DFT results

KCe2FeO6 (R-3)
functional: hybrid DFT (HSE06)
remark: doubtful: the run may have ended in a false, metastable or unconverged electronic or spin state
largest spin moment on one atom: 1.051 μB

Se2Br (C2/m)
functional: HSE06+D3(BJ)
energy of formation: -0.11 eV/atom

CaAl$_2$Ga$_2$O$_7$ (No. 2)
functional: r2SCAN+D3(BJ)-ATM
mean electron mass: 0.41 m_e

YCo$_2$P$_2$ (No. 139), -2.4% biaxial strain parallel to (100)
functional: hybrid DFT (HSE06)
calculated band gap: 0.00 eV

C54 TiSi$_2$ (No. 70)
functional: PET-OMAD-S (machine-learned potential)
volume: 13.8 Å³/atom
measured: volume 14.14 Å³/atom (diffraction)

AuScS$_2$ (No. 166)
functional: DFT-LDA
bulk modulus: 76 GPa

HgZnSe$_2$ (No. 156)
functional: PET-OMAD-S (machine-learned potential)
lowest optical phonon at the zone centre (negative if imaginary): 19.79 cm⁻¹

B$_3$N$_2$P (No. 119), +4.5% axial strain in the [100] direction
functional: AM05
energy relative to the unstrained cell: 24.77 meV/atom
uniaxial stress, positive in tension: 22.44 GPa